Simulation summary

r²SCAN+rVV10 predicts that rhombohedral ReSTe (space group R3m, #160) (under biaxial strain of +1% in the (0001) plane) has a calculated bandgap of 0.00 eV.
GGA-PBEsol predicts that tetragonal K$_{3}$ZnH$_{5}$ (space group I4/mcm, #140) has a cell volume per atom of 16.5 Å3/atom. When it is measured, the volume is 17.83 Å³/atom (diffraction).
GGA-PBEsol gives cubic perovskite KTaO$_{3}$ (under biaxial strain of -3.6% in the (001) plane) (remark: doubtful) a directionally averaged hole effective mass (harmonic mean) of 1.395 m₀.
GGA-PBEsol gives LaAg2 (space group Imma) a formation enthalpy of -0.28 eV per atom.
GGA-PBEsol gives tetragonal Cu$_{6}$TaVSe$_{8}$ (space group P$\bar{4}$m2, #115) (under biaxial strain of -2% in the (001) plane) an electron effective mass m* of 1.23 m₀.
DFT-LDA predicts that cubic NiMn$_{2}$Se$_{4}$ (space group Fd$\bar{3}$m, #227) (remark: doubtful) has a magnetic moment of 0.81 μ_B/atom.
PBE+D3(BJ) gives monoclinic Hf$_{3}$TiS$_{8}$ (space group P2/m, #10) (under biaxial strain of -0.75% in the (001) plane) a directionally averaged hole effective mass (harmonic mean) of 0.567 m₀, an elastic strain energy of 1.414 meV/atom and an average in-plane stress (σ$_{xx}$ + σ$_{yy}$)/2 (tensile > 0) of -1.328 GPa.
DFT-LDA gives monoclinic Ti$_{6}$CN$_{5}$ (space group P2/m, #10) a density of electronic states g(E) within roughly 0.4 eV on either side of the Fermi level of 0.375 states/eV per atom.
MACE-MPA-0 (machine-learned potential) gives FeSbS4 (space group Cmmm) a max. Γ phonon freq. (computed cell) of 294.7 cm⁻¹.
r2SCAN meta-GGA gives tetragonal TiRuIrAl (space group P4mm, #99) (+1% [110] uniaxial strain) a frequency of the lowest Γ-point optical mode (negative values denote imaginary frequencies) of 139.7 cm⁻¹.
SCAN predicts that trigonal SbBN$_{2}$ (space group P3m1, #156) has a density of electronic states g(E) within roughly 0.4 eV on either side of the Fermi level of 0.183 states/eV per atom.
GGA-PBE gives rhombohedral Co$_{3}$PdSi$_{4}$ (space group R3, #146) a density of electronic states g(E) within roughly 0.2 eV on either side of the Fermi level of 0.425 states/eV per atom.
CHGNet 0.3.0 (machine-learned potential) gives CoNiSi4 (space group R-3m) (+2% biaxial strain in the (0001) plane) an elastic strain energy of 5.823 meV/atom and an average in-plane stress (σ$_{xx}$ + σ$_{yy}$)/2 (tensile > 0) of 2.970 GPa.
PET-MAD-S 1.6 (machine-learned potential) predicts that tetragonal TaRuCN (space group P4/mmm, #123) has a cell volume per atom of 10.4 Å3/atom.
GGA-PBEsol gives HfZrO4 (space group P-4m2) (-2% biaxial strain in the (001) plane) a strain perpendicular to the (001) plane of 0.960 %.
GGA-PBEsol predicts that orthorhombic TaSbO$_{5}$ (space group Amm2, #38) has a cell volume per atom of 13.8 Å3/atom.
GW (G0W0@PBE) gives fluorite CaF$_{2}$ a calculated bandgap of 10.45 eV. Measurements on it find a band gap of 12.0 eV (298 K).
GGA-PBEsol predicts that cubic Sr$_{2}$HfTiO$_{6}$ (space group Fm$\bar{3}$m, #225) (under biaxial strain of +1.6% in the (001) plane) has a directionally averaged hole effective mass (harmonic mean) of 1.201 m₀, an elastic strain energy of 7.358 meV/atom and an average in-plane stress (σ$_{xx}$ + σ$_{yy}$)/2 (tensile > 0) of 5.850 GPa.
GGA-PBE predicts that rhombohedral In$_{2}$GaAlSe$_{6}$ (space group R3, #146) (+1% [0001] uniaxial strain) (remark: doubtful) has a density of electronic states g(E) within roughly 0.2 eV on either side of the Fermi level of 0.019 states/eV per atom.
GGA-PBE gives Heusler MnFe$_{2}$Al a cell volume per atom of 11.5 Å3/atom.
SCAN gives cubic LaVO$_{3}$ (space group Pm$\bar{3}$m, #221) (remark: doubtful) a magnetic moment of 0.40 μ_B/atom.
GFN1-xTB (tight binding) gives monoclinic In$_{2}$Ga$_{2}$AlP$_{5}$ (space group Cm, #8) (under biaxial strain of +2% in the (010) plane) a cell volume per atom of 24.0 Å3/atom.
r2SCAN meta-GGA predicts that a two-dimensional (2D) nanosheet of AgF has an electron affinity (EA) of 5.38 eV.
r²SCAN+rVV10+SOC gives tetragonal SnGeC$_{14}$ (space group P$\bar{4}$2m, #111) a directionally averaged hole effective mass (harmonic mean) of 0.349 m₀.
DFT-LDA predicts that beta-Nb$_{3}$Br$_{8}$ (under biaxial strain of +2% in the (0001) plane) has an elastic strain energy of 7.267 meV/atom and an average in-plane stress (σ$_{xx}$ + σ$_{yy}$)/2 (tensile > 0) of 2.418 GPa.
PET-OMat-S (machine-learned potential) predicts that hexagonal NbMo$_{2}$N$_{3}$ (space group P$\bar{6}$m2, #187) (under biaxial strain of +0.5% in the (10$\bar{1}$0) plane) has a cell volume per atom of 10.5 Å3/atom.
DFT-LDA predicts that NiAs-type CrSb (spin-polarized, FM) has a density of electronic states g(E) within roughly 0.4 eV on either side of the Fermi level of 0.726 states/eV per atom, a spin polarization near E$_{F}$ of 25.64 % and a highest spin moment of any atom of 2.311 μ_B. Measurements on CrSb (NiAs type, P63/mmc) find an ordered moment of 2.8 μB (for Cr, neutron diffraction).
PET-OMAD-S (machine-learned potential) gives trigonal Be$_{2}$Hg$_{3}$Zn$_{3}$S$_{8}$ (space group P3m1, #156) an elastic stiffness c44 of 24.57 GPa, a Poisson's ratio (Hill) of 0.329, a v$_{L}$ (polycrystal) of 4.340 km/s, a polycrystalline transverse sound velocity of 2.192 km/s and a Debye temperature derived from elastic moduli of 269.7 K.
PBE+U predicts that tetragonal YTlNi$_{2}$F$_{8}$ (space group I422, #97) has a formation enthalpy of -2.86 eV per atom.
GLLB-SC predicts that Na2WO4 (space group Fd-3m) (at 5 GPa) has a calculated minimum direct band gap of 7.672 eV.
GGA-PBE predicts that NaO (space group P-62m) (-0.8% biaxial strain in the (11-20) plane) has a frequency of the lowest Γ-point optical mode (negative values denote imaginary frequencies) of 142.5 cm⁻¹, a mean electronic dielectric constant ε$_{∞}$ of 2.476 and a long-wavelength index of refraction (isotropic average) of 1.573.
r2SCAN meta-GGA predicts that trigonal HfWNbC$_{3}$ (space group P3m1, #156) has a cell volume per atom of 11.3 Å3/atom.